| formula | space group | case | functional | remark | result | measured |
|---|---|---|---|---|---|---|
| Ba2MgF6 | I4/mmm | (100) surface, 6.0 Å film | optPBE-vdW | - | E_vac − E_VBM 7.9 eV | - |
| trirutile-type magnesium ditantalate | - | Ag substitutional on Mg (Ag_Mg), on 1 of 4 sublattice sites | DFT-HSE06 | doubtful: a hybrid seldom loses a moment, so this one has probably kept a false state from its start | calculated widest gap in the density of states around EF 2.760 eV; calculated energy separation between the highest filled and lowest empty states 0.000 eV; net spin magnetic moment per cell 0.000 μB; highest spin moment of any atom 0.000 μB | MgTa2O6 (P42/mnm): optical gap 4.28 eV (at an unstated temperature, from the absorption edge in transmission, on a single crystal) |
| Ba2Au3AgGa4 | P-4m2 | - | DFT-HSE06 | - | N(E) within ~0.4 eV of EF 0.464 states/eV per atom | - |
| Hg2SnSiP4 | I-4 | As substitutional on P (As_P), on 1 of 16 sublattice sites | DFT-HSE06 | - | calculated widest gap in the density of states around EF 1.117 eV; calculated energy separation between the highest filled and lowest empty states 1.117 eV | - |
| ZrTi2N | Cmmm | Nb substituting for Ti, 1 in 18 | DFT-HSE06 | - | N(E) within ~0.4 eV of EF 0.340 states/eV per atom | - |
| La4Ir2Rh | C2/m | - | DFT-PBEsol | - | calculated VBM–CBM gap 0.0 eV | - |
| B8 aluminium arsenide | - | Ge substitutional on Al (Ge_Al), on 1 of 24 sublattice sites | AM05 | - | N(E) within ~0.4 eV of EF 0.251 states/eV per atom | - |
| La3Y2LuO9 | P3m1 | N substituting for O (next to 2 La, 1 Lu and 1 Y), 11.1% N | DFT-r2SCAN | - | net spin magnetic moment per cell 1 μB; highest spin moment of any atom 0.755 μB | - |
| Au3Ag2 | I4/mmm | (110) slab, 4.0 Å thick | DFT-PBEsol | - | N(E) within ~0.2 eV of EF 0.252 states/eV per atom | - |
| Ca5Ag4Zn | P4/mmm | (101) slab, 14.3 Å thick | DFT-r2SCAN | - | calculated VBM–CBM gap 0.0 eV | - |
| WPO4F | C2/c | neutral vacancy on the F sublattice (V_F), 28 atoms per supercell | BEEF-vdW | - | N(E) within ~0.4 eV of EF 0.494 states/eV per atom | - |
| IrRh2NiAl4 | R-3m | - | DFT (LDA) | - | N(E) within ~0.4 eV of EF 0.480 states/eV per atom | - |